First-principles data

Compound, Space group, Functional, Remark, Result, expt.
CuMnO2, C2/m, optB86b-vdW, in its own antiferromagnetic order, magnetization M 0.00 μ_B/atom, -
triclinic copper(II) tungstate, "P-1, no. 2", "PBE0, Reuss's bound, as under hydrostatic pressure", -, bulk modulus B 63 GPa, "bulk modulus = 139 GPa (triclinic cuproscheelite, high-pressure powder x-ray diffraction)"
fluorapatite (calcium fluoride phosphate), -, vdW-DF-cx, -, calculated minimum direct energy gap 5.81 eV, -
D03 triiron silicide, -, rVV10, -, spin magnetic moment of Fe 2.46 μ_B, ordered moment = 1.2 μB (for Fe)
antigorite (Mg₄₈Si₃₄O₈₅(OH)₆₂), -, DFT (PBE), -, V/N 10.4 Å^3/atom, -
Pd, Fm-3m, r2SCAN meta-GGA, -, spin magnetic moment of Pd 0.48 μ_B, -
CeRhIn5, P4/mmm, r2SCAN+D3, in its own antiferromagnetic order, magnetization M 0.00 μ_B/atom, -
alpha-NiS, P63/mmc, DFT (PBEsol), -, magnetization M 0.00 μ_B/atom, -
CoB, Pnma, HSE06 hybrid DFT, -, spin magnetic moment of Co 0.00 μ_B, -
diboron trisulfide-I, -, r2SCAN meta-GGA, -, V/N 21.3 Å^3/atom, volume = 20.04 Å³/atom (diffraction)
CdCl2, R-3m, B3LYP, it relaxed far from the starting structure; the highest polar mode's, νTO(Γ) 209 cm-1, -
cesium sodium bismuth chloride (Cs₂NaBiCl₆), "Fm-3m, no. 225", BEEF-vdW, -, E_form -1.80 eV/atom, -